{"compound": "H12CuSnN2O6", "space_group": "P-1", "system": "ε_biax = +3% in the (100) plane", "method": "rev-vdW-DF2", "volume [Å³ per atom]": 8.1, "experiment": "unstrained H12CuSnN2O6 (P-1): volume = 7.88 Å³/atom (diffraction)"}
{"compound": "CrB-type CaSi", "method": "SevenNet-l3i5 (machine-learned potential)", "volume [Å³ per atom]": 23.8, "experiment": "volume = 24.22 Å³/atom (diffraction)"}
{"compound": "ZrPt2NiSi4", "space_group": "Pm", "method": "PET-OMat-S (machine-learned potential)", "volume [Å³ per atom]": 15.6}
{"compound": "PbTiO3", "space_group": "Pm-3m", "system": "at 8 GPa", "method": "r2SCAN meta-GGA", "volume [Å³ per atom]": 11.8, "experiment": "PbTiO3 (P4mm) at ambient pressure: volume = 12.63 Å³/atom (diffraction)"}
{"compound": "Fe6SnAs", "space_group": "P-6m2", "system": "-2% biaxial strain in the (0001) plane", "method": "DFT (PBE)", "volume [Å³ per atom]": 12.9}
{"compound": "cubic perovskite PbHfO3", "method": "DFT (PBEsol)", "volume [Å³ per atom]": 13.9, "experiment": "PbHfO3 (Pbam): volume = 13.97 Å³/atom (diffraction)"}
{"compound": "ordered Cd0.25Zn0.75S", "space_group": "P3m1", "method": "PET-OMat-S (machine-learned potential)", "volume [Å³ per atom]": 21.6}
{"compound": "CoNiCuAl3", "space_group": "P3m1", "method": "EAM (force field)", "volume [Å³ per atom]": 13.3}
{"compound": "elpasolite Cs2LiLaCl6", "space_group": "Fm-3m", "system": "at 4 GPa", "method": "DFT (PBE)", "volume [Å³ per atom]": 27.5}
{"compound": "Cd3Se3O10", "space_group": "P2_1", "method": "MACE-MPA-0+D3(BJ) (machine-learned potential)", "volume [Å³ per atom]": 14.6, "experiment": "volume = 14.24 Å³/atom (293 K, diffraction)"}
{"compound": "anatase HfO2", "method": "AM05", "volume [Å³ per atom]": 14.0, "experiment": "HfO2 (P21/c): volume = 11.53 Å³/atom (diffraction)"}
{"compound": "ordered W0.5Mo0.5S1.5Se0.5", "space_group": "P3m1", "system": "under uniaxial strain of -3% in the [0001] direction", "method": "PBE+D3(BJ)", "volume [Å³ per atom]": 17.4}